How well do first-principles methods describe ZnH4C4O4 (C2/c)?

### Volume
| source | value | notes |
|---|---|---|
| r²SCAN+rVV10 | 9.4 Å³/atom | calculated |
| r2SCAN | 10.34 Å³/atom | calculated |
| expt. | 10.05 Å³/atom | 125 K, diffraction |